Simulation summary

At the r²SCAN+rVV10 level, trigonal Sn₃Si₅C₆Ge₂ in P3m1 (+0.8% biaxial strain in the (0001) plane) shows an atomic volume of 15.1 Å^3/atom. At the r2SCAN level, orthorhombic Rb₂GeClBr₃ in Immm shows an atomic volume of 35.0 Å^3/atom. According to PBEsol, orthorhombic La₂Pt₈P in Amm2 (+0.8% uniaxial strain along [100]) has an atomic volume of 18.2 Å^3/atom. According to HSE06+D3, tetragonal germanium(IV) iodide in I4̄2m has an atomic volume of 48.9 Å^3/atom. In experiments on GeI4 (Pa-3), the volume is 42.02 Å³/atom (diffraction). According to PBEsol, CaAg6Ge2 in P4/mmm has an atomic volume of 18.5 Å^3/atom. At the PBEsol level, orthorhombic La₃TaS₇ in Cmcm shows an atomic volume of 22.8 Å^3/atom. At the r2SCAN level, tetragonal Hf₄Pt₄TlInSb₂ in I4̄ shows an atomic volume of 21.4 Å^3/atom. At the optPBE-vdW level, cubic YCoZn₄ in F4̄3m (at 7.5 GPa) shows an atomic volume of 14.8 Å^3/atom. According to PBEsol, Ba3Sb2Si2 in Immm has an atomic volume of 33.0 Å^3/atom. According to LDA, cubic Y₄P₃Bi in Pm3̄m (at 1 GPa) has an atomic volume of 23.3 Å^3/atom. According to r2SCAN, LiPt4Ni2Pd2 in Imm2 has an atomic volume of 13.9 Å^3/atom. At the PET-OMAD-S (machine-learned potential) level, ScNiAl2 in Cmcm (+3.6% uniaxial strain along [100]) shows an atomic volume of 15.8 Å^3/atom. According to PBEsol, rhombohedral CdHgSSe in R3m has an atomic volume of 26.9 Å^3/atom. According to PBEsol, ZrSiC2 in P3m1 (-0.75% biaxial strain in the (0001) plane) has an atomic volume of 13.0 Å^3/atom. At the PBEsol level, monoclinic Ti₃VMoC₅ in Cm shows an atomic volume of 9.7 Å^3/atom. At the LDA level, tetragonal carbon dioxide in P4₂/mnm shows an atomic volume of 12.2 Å^3/atom. As measured, CO2 (Pa-3) has a volume of 14.82 Å³/atom (150 K, diffraction). According to PET-OMat-S (machine-learned potential), Sc4Rh8Zn2InGa in I4/mmm has an atomic volume of 15.6 Å^3/atom. According to r2SCAN, orthorhombic BeHgZn₃Te₅ in Imm2 has an atomic volume of 28.6 Å^3/atom. According to TM, PdSe2 in Pa-3 (+2% uniaxial strain along [010]) has an atomic volume of 19.7 Å^3/atom. As measured, unstrained PdSe2 (Pbca) has a volume of 21.20 Å³/atom (diffraction). According to r2SCAN, YPd2Bi in P4/mmm (P4/mmm order with 67% unlike pairs) has an atomic volume of 20.7 Å^3/atom. At the r²SCAN+SOC level, Ba2ScBiN6 in P4/mmm (+2.4% uniaxial strain along [110]) shows an atomic volume of 16.2 Å^3/atom. At the PBEsol+D4 level, trigonal Mg₂CdZnO₄ in P3m1 shows an atomic volume of 12.7 Å^3/atom. At the PBEsol level, orthorhombic Ag₂GeS₃ in Cmc2₁ (-1.2% uniaxial strain along [010]) shows an atomic volume of 21.6 Å^3/atom. In the lab, unstrained Ag2GeS3 (Cmc21) shows a volume of 22.06 Å³/atom (diffraction). According to PET-OMat-S (machine-learned potential), Mn8Ge in I4/mmm (-0.8% biaxial strain in the (001) plane) has an atomic volume of 11.1 Å^3/atom. At the HSE06 level, WZ indium(III) arsenide (+2% uniaxial strain along [0001]) (remark: doubtful: the result may have an error that comes from the set-up or the analysis) shows an atomic volume of 28.7 Å^3/atom. Experimentally, unstrained InAs (F-43m) has a volume of 27.79 Å³/atom (diffraction). At the r2SCAN level, monoclinic Sr₆TeS₄Se in C2/m (at 0.5 GPa) shows an atomic volume of 29.5 Å^3/atom. At the LDA level, Cs2InCrBr6 in Fm-3m (remark: not the ground state) shows an atomic volume of 31.4 Å^3/atom. At the PBEsol level, cubic AuPF₆ in F4̄3m shows an atomic volume of 14.4 Å^3/atom. According to LDA, naquite (iron monosilicide) has an atomic volume of 10.5 Å^3/atom. At the PBEsol level, tetragonal Fe₆Ga₂N in P4/mmm shows an atomic volume of 10.7 Å^3/atom. According to GFN1-xTB (tight binding), RuCo3Si8 in Cmmm has an atomic volume of 14.4 Å^3/atom. According to PBEsol, Ti3C2As in P63/mmc (-2% biaxial strain in the (10-10) plane) has an atomic volume of 11.6 Å^3/atom.